Calculated properties

When TiAu (Pm-3m) is measured, the volume is 17.23 Å³/atom (diffraction). According to MACE-MPA-0 (machine-learned potential), TiAu [No. 164] (superlattice with 2/2 periodicity) has an average volume per atom of 17.8 Å³ per atom. In the lab, BiScO3 (C2) shows a volume of 13.73 Å³/atom (diffraction). According to MACE-MPA-0+D3(BJ) (machine-learned potential), BiScO3 (bismuth scandate) [No. 160] has an average volume per atom of 14.8 Å³ per atom.